Calculated properties

HSE03 predicts that tetragonal GaIn4PAs4 in I-4m2, No. 119 has a calculated smallest direct gap of 0.563 eV.

When ZnGeN2 (beta-NaFeO2-type orthorhombic, Pna21) is measured, the band gap is 3.4 eV (powder, UV-vis diffuse reflectance). GW (G0W0 from PBE) gives rhombohedral ZnGeN2 (zinc germanium nitride) in R-3m, No. 166 a calculated smallest direct gap of 1.882 eV.

PBE0@PBE gives Li2HCl in R-3m (+3% uniaxial strain along [1-100]) a calculated smallest direct gap of 5.637 eV.

DFT-PBEsol gives hexagonal LaYCl6 in P-6, No. 174 (+3% biaxial strain in the (0001) plane, other dimensions held) a calculated smallest direct gap of 3.939 eV.

DFT-PBEsol gives NaLaZr2O6 in Cm a calculated smallest direct gap of 3.656 eV.

DFT (LDA) gives trigonal AlYScN3 in P3m1, No. 156 a calculated smallest direct gap of 1.321 eV.

In experiments on GaTe0.5Se0.5 (alloy, monoclinic, C2/m), the band gap is 1.8 eV (nanostructure, photoluminescence). HSE06@PBE gives trigonal Ga2TeSe in P3m1, No. 156 a calculated smallest direct gap of 1.032 eV.

DFT-PBEsol gives rhombohedral AlY3N4 in R-3m, No. 166 (on the lattice of Y3ScN4) a calculated smallest direct gap of 1.116 eV.

HSE06@PBE predicts that SnSiO4 in Cmmm (+1.8% shear strain between [100] and [001]) has a calculated smallest direct gap of 3.659 eV.

As measured, As2O3 (Fd-3m) has a band gap of 4.0 eV (senarmontite type). r2SCAN+D3(BJ) predicts that arsenolite (As2O3) in Fd-3m has a calculated smallest direct gap of 4.598 eV.

DFT-PBEsol predicts that orthorhombic Ti2ZrHfO8 in C222, No. 21 (+1.5% uniaxial strain along [010]) has a calculated smallest direct gap of 2.303 eV.

HSE06@PBE gives SnSi3O8 in P2/m (+1.5% uniaxial strain along [001], other dimensions held) a calculated smallest direct gap of 4.789 eV.